According to r2SCAN meta-GGA, hexagonal Al3Ir2Y [P6/mmm, no. 191] has a V/N of 17.1 Å^3/atom. In experiments on SrF2 (Fm-3m), the volume is 15.54 Å³/atom (diffraction). According to r2SCAN meta-GGA, cubic SrF2 [Fm-3m] has a V/N of 16.2 Å^3/atom. According to r2SCAN meta-GGA, hexagonal Cu4SrBaSi2 [P-6m2, no. 187] has a V/N of 20.4 Å^3/atom. At the r2SCAN meta-GGA level, Sr2PdAg3Ga4 [P-4m2] shows a V/N of 21.4 Å^3/atom. At the r2SCAN+rVV10 level, monoclinic Hg2Rb2Te2S [C2/m, no. 12] shows a V/N of 34.7 Å^3/atom. According to r2SCAN+rVV10, monoclinic BiICl4 [C2/c, no. 15] has a V/N of 32.9 Å^3/atom. According to r2SCAN meta-GGA, monoclinic SnAu7 [C2/m, no. 12] has a V/N of 18.2 Å^3/atom. According to r2SCAN meta-GGA, orthorhombic Mn2ZrSiC [Cmcm, no. 63] has a V/N of 12.8 Å^3/atom. According to r2SCAN meta-GGA, SrPt2Al3 [C2/m] has a V/N of 20.1 Å^3/atom. At the r2SCAN meta-GGA level, HfTi2Ir3 [P4/mmm] shows a V/N of 15.6 Å^3/atom. At the r2SCAN meta-GGA level, Na2IrCuH6 [P-3m1] shows a V/N of 11.3 Å^3/atom. According to r2SCAN meta-GGA, orthorhombic Ir6RuW5 [Immm, no. 71] has a V/N of 14.7 Å^3/atom.